1. cobalt metaborate in C2/c, No. 15, up-up-down-down magnetic structure: PBEsol largest spin moment on one atom 2.516 μB, energy relative to the parallel start 187.9 meV per Co atom
2. CoPtPd$_2$ in I-4m2, No. 119, constrained to the CoPtNi$_2$ lattice: HSE06 largest spin moment on one atom 2.271 μB
3. CuNdNi4 in #65, biaxial ε_∥ = +0.75%, (001) plane: PBEsol largest spin moment on one atom 2.920 μB, mean in-plane stress, positive in tension 1.786 GPa
4. VSn4S6Se4 in P3m1: HISS largest spin moment on one atom 1.944 μB
5. BaRuO$_4$ in I4$_1$/amd, No. 141, constrained to the CaRuO$_4$ lattice: SCAN largest spin moment on one atom 0.903 μB
6. ilmenite nickel titanate in R-3, No. 148, under uniaxial strain of -1% in the [0001] direction: PBEsol largest spin moment on one atom 1.483 μB, energy relative to the unstrained cell 0.679 meV/atom, uniaxial stress, positive in tension -2.048 GPa [measured: unstrained NiTiO3 (trigonal, R-3): ordered moment 2.2 μB (for Ni, 4.2 K)]
7. Ba$_3$FeSn$_2$O$_9$ in P-3m1, No. 164, 10 GPa: HSE06 largest spin moment on one atom 3.737 μB
8. CsKUBr$_6$ in F-43m, No. 216: PBEsol+U largest spin moment on one atom 2.118 μB
9. Ti3Cr2C2N3 in I4mm: HSE06 largest spin moment on one atom 2.814 μB
10. gadolinium oxyfluoride in Cmme, No. 67: PBEsol+U largest spin moment on one atom 6.847 μB
11. Sc3FeO6 in Cmc21, spins ferromagnetic: HSE06 largest spin moment on one atom 4.057 μB
12. MnN2O2 in P-3m1: r2SCAN+rVV10 largest spin moment on one atom 2.973 μB
13. Pd$_2$CrTe$_4$ in C2/m, No. 12, up-up-down-down magnetic structure: OFR2 largest spin moment on one atom 2.890 μB, energy relative to the parallel start 13.47 meV per Cr atom
14. layered perovskite Rb$_2$NiF$_4$, magnetic configuration: parallel: PBEsol largest spin moment on one atom 1.699 μB
15. NdMgPO in R-3m, No. 166, under biaxial strain of +1.6% in the (11-20) plane, other dimensions fixed: PBEsol largest spin moment on one atom 2.855 μB, energy relative to the unstrained cell 5.021 meV/atom, mean in-plane stress, positive in tension 2.838 GPa
16. BaYb2NiO5 in Immm, +1.5% uniaxial strain along [001], other dimensions held: HSE06 (remark: 4f moments left out) largest spin moment on one atom 1.704 μB, energy relative to the unstrained cell 2.300 meV/atom, uniaxial stress, positive in tension 3.878 GPa
17. LaCoNb2O7Br in P4/mmm: HSEsol largest spin moment on one atom 2.691 μB
18. Ni2GeO4 in Fd-3m, -1.5% uniaxial strain along [110]: PBEsol+U largest spin moment on one atom 1.728 μB [measured: unstrained Ni2GeO4 (spinel, Fd-3m): ordered moment 2.2 μB (for Ni, neutron diffraction)]
19. GdCdAsO in P4/nmm, No. 129, (001) in-plane biaxial strain of -0.8%: HLE17 largest spin moment on one atom 6.573 μB
20. Hf$_2$TiO$_5$ in Cmc2$_1$, No. 36: HSE06 largest spin moment on one atom 1.395 μB
21. MgVO$_2$ in C2/m, No. 12: WC+U largest spin moment on one atom 2.360 μB
22. Cr$_2$HgN in Pmmn, No. 59: PBEsol (remark: doubtful) largest spin moment on one atom 2.090 μB
23. CrV$_3$C$_2$N$_2$ in P-6m2, No. 187: HSE06 (remark: doubtful: the run may have ended in a false, metastable or unconverged electronic or spin state) largest spin moment on one atom 0.788 μB
24. CoPtBr$_6$ in C2/m, No. 12, ferromagnetic: B1WC largest spin moment on one atom 2.555 μB
25. KRbU$_2$O$_6$ in Fm-3m, No. 225, under uniaxial strain of +1% in the [111] direction: PBEsol largest spin moment on one atom 1.053 μB, median energy of the optical transitions 6.450 eV, energy relative to the unstrained cell 0.620 meV/atom, uniaxial stress, positive in tension 1.353 GPa
26. Co2Pt2NiAl5 in Amm2, -1.2% uniaxial strain along [010]: HSE06 (remark: doubtful) largest spin moment on one atom 1.346 μB
27. Ba$_2$CrNbO$_6$ in Fm-3m, No. 225, under uniaxial strain of -0.8% in the [111] direction: r2SCAN+rVV10 (remark: not the ground state) largest spin moment on one atom 2.751 μB
28. FeCuP2O6 in R3: HSE06 largest spin moment on one atom 4.105 μB
29. Cu$_2$Cr$_3$TaS$_8$ in R-3m, No. 166: HSE12 (remark: not the ground state) largest spin moment on one atom 2.986 μB
30. GdAgOS in P4/nmm, No. 129, constrained to the GdAgOSe lattice: DD-r2SCANH largest spin moment on one atom 6.946 μB
31. rhombohedral chromium(III) selenide in R-3, No. 148, (0001) in-plane biaxial strain of -3%: HSE06 largest spin moment on one atom 3.235 μB [measured: unstrained Cr2Se3 (R-3): ordered moment 2.6 μB (for Cr, 6.5 K, quoted from the magnetic structure study of Adachi et al.)]
32. YbMnIn$_5$ in P4/mmm, No. 123: PBEsol (remark: 4f moments left out) largest spin moment on one atom 3.013 μB